Simulation summary

formula & symmetry & system & method & result & experiment \\
\hline
rock-salt thorium monoselenide & - & - & DFT-PBEsol & rise of the phonon-limited resistivity with temperature at 300 K 0.34 % per K & - \\
hexagonal NaSnN & P6$_{3}$mc & - & rev-vdW-DF2 & volume 18 Å³/atom & volume = 17.44 Å³/atom (220 K, diffraction) \\
orthorhombic Zn$_{2}$InGe$_{2}$As$_{5}$ & C222$_{1}$ & - & r²SCAN+rVV10 & magnetic moment 0.0 μB/atom & - \\
tetragonal NaI$_{3}$O$_{8}$ & P$\bar{4}$2$_{1}$m & - & DFT (r2SCAN) & volume 17 Å³/atom & - \\
hexagonal GST-124 & R$\bar{3}$m & - & r²SCAN+rVV10 & volume 31 Å³/atom & - \\
monoclinic ZnAu$_{2}$O$_{4}$ & C2/c & temperature: 300 & DFT (r2SCAN) & share of the heat-carrying phonons' scattering that is by four-phonon collisions at 300 K by the Boltzmann equation in r2SCAN 24 %; free path beyond which half of the heat is carried at 300 K by the Boltzmann equation in r2SCAN 9.5 nm & - \\
tetragonal CuAlSn$_{2}$P$_{4}$ & I$\bar{4}$ & - & r²SCAN+rVV10 & density-of-states mass of the electrons 0.70 mₑ; electron mass in the lightest direction 0.31 mₑ; electron mass in the heaviest direction 0.49 mₑ; electrons' distance to the next band at their edge 0.20 eV; density-of-states mass of the holes 1.00 mₑ; hole mass in the lightest direction 0.37 mₑ & - \\
ScZnH & P4/mmm & - & DFT (r2SCAN) & formation energy -0.3 eV/atom & - \\
Mo3Se2S4 & P-62m & - & r²SCAN+rVV10 & volume 21 Å³/atom & - \\
matlockite-type lead fluoride iodide & - & - & hybrid DFT (HSE06) & formation energy -1.6 eV/atom & - \\
K5CdP & P-6m2 & - & DFT (r2SCAN) & formation energy -0.2 eV/atom & - \\
trigonal Cs$_{6}$O$_{2}$Te & P$\bar{3}$1m & - & r²SCAN+rVV10 & volume 41 Å³/atom & - \\